Calculations on hexagonal trinickel nitride (+2.4% (10-10) biaxial strain, out-of-plane dimension fixed) with r²SCAN (remark: without LO-TO splitting) yield a highest Γ-point phonon frequency of 595 cm-1.
With PET-OMat-S (machine-learned potential), we obtain for Al2Tl2SSe3 (space group No. 156) (-3% isotropic strain within the (0001) plane) (remark: without LO-TO splitting) a highest Γ-point phonon frequency of 388 cm-1.
With GGA-PBEsol, we obtain for LaGa4 (space group I4/mmm) (remark: without LO-TO splitting) a highest Γ-point phonon frequency of 237 cm-1.
With GGA-PBEsol, we obtain for intermetallic WPdPt (space group No. 63) (+3.6% (100) biaxial strain, out-of-plane dimension fixed) (remark: without LO-TO splitting) a highest Γ-point phonon frequency of 193 cm-1.
Calculations on lithium tantalum selenide (Li3TaSe4) (space group No. 215) with PET-OMat-S (machine-learned potential) (remark: without LO-TO splitting) yield a highest Γ-point phonon frequency of 371 cm-1.
Calculations on SiGe (space group No. 44) (-2.4% isotropic strain within the (001) plane) with Tersoff (force field) (remark: without LO-TO splitting) yield a highest Γ-point phonon frequency of 527 cm-1. Experimentally, Si0.5Ge0.5 (diamond-type random alloy, Fd-3m) has a highest zone-centre phonon of 490 cm⁻¹ (film, 300 K, Raman scattering).
With r2SCAN+rVV10, we obtain for 1T-chromium diselenide (remark: without LO-TO splitting) a highest Γ-point phonon frequency of 261 cm-1.
With GGA-PBEsol, we obtain for magnesium calcium fluoride (MgCa2F6) (space group No. 162) (remark: without LO-TO splitting) a highest Γ-point phonon frequency of 426 cm-1.
Calculations on Rb2ClBr (space group No. 123) with r²SCAN (remark: without LO-TO splitting) yield a highest Γ-point phonon frequency of 108 cm-1.
With r²SCAN, we obtain for InAlSn2 (space group P4/mmm) (remark: without LO-TO splitting) a highest Γ-point phonon frequency of 194 cm-1.
Calculations on Bi2S2Te (space group No. 12) (under uniaxial strain of -1.5% in the [100] direction) with r2SCAN+D3(BJ) (remark: without LO-TO splitting) yield a highest Γ-point phonon frequency of 247 cm-1.
Calculations on beryllium zinc cadmium sulfide (Be2ZnCdS4) (space group No. 7) (constrained to the Be2ZnCdSe4 lattice) with GGA-PBEsol (remark: without LO-TO splitting) yield a highest Γ-point phonon frequency of 468 cm-1.
Calculations on scandium zirconium magnesium nitride (ScZr2MgN) (space group No. 123) (+0.8% isotropic strain within the (001) plane) with HISS (remark: without LO-TO splitting) yield a highest Γ-point phonon frequency of 535 cm-1.
With optB88-vdW, we obtain for gold indium gallium selenide (Au2InGaSe4) (space group No. 121) (remark: without LO-TO splitting) a highest Γ-point phonon frequency of 238 cm-1.
With LDA, we obtain for Al4AsS3 (space group No. 139) (remark: without LO-TO splitting) a highest Γ-point phonon frequency of 291 cm-1.
With GGA-PBEsol, we obtain for intermetallic NiLuZn (space group No. 189) (remark: without LO-TO splitting) a highest Γ-point phonon frequency of 227 cm-1.
Calculations on Al4NPAs2 (space group P-42m) (-2% biaxial strain in the (001) plane) with HSE06 (remark: without LO-TO splitting) yield a highest Γ-point phonon frequency of 532 cm-1.
Calculations on intermetallic NiCu2In4 (space group No. 166) (+3% (0001) biaxial strain, out-of-plane dimension fixed) with GGA-PBEsol (remark: without LO-TO splitting) yield a highest Γ-point phonon frequency of 230 cm-1.
With GGA-PBEsol, we obtain for titanium niobium nitride (Ti3NbN4) (space group No. 221) (remark: without LO-TO splitting) a highest Γ-point phonon frequency of 580 cm-1.
With r²SCAN, we obtain for rock-salt SrO (space group Fm-3m) (remark: without LO-TO splitting) a highest Γ-point phonon frequency of 214 cm-1. In the lab, it shows a highest zone-centre phonon of 224 cm⁻¹.
With GGA-PBEsol, we obtain for Li3MoO3F3 (space group R3) (at 4.5 GPa) (remark: without LO-TO splitting) a highest Γ-point phonon frequency of 933 cm-1.
Calculations on In2Al2P3As (space group No. 115) (under uniaxial strain of -1.5% in the [110] direction) with GGA-PBEsol (remark: without LO-TO splitting) yield a highest Γ-point phonon frequency of 416 cm-1.
With GGA-PBEsol, we obtain for Ca4SSe3 (space group No. 65) (remark: without LO-TO splitting) a highest Γ-point phonon frequency of 266 cm-1.
With PBEsol+D3(BJ), we obtain for AuCdI3 (space group C2/m) (remark: without LO-TO splitting) a highest Γ-point phonon frequency of 161 cm-1.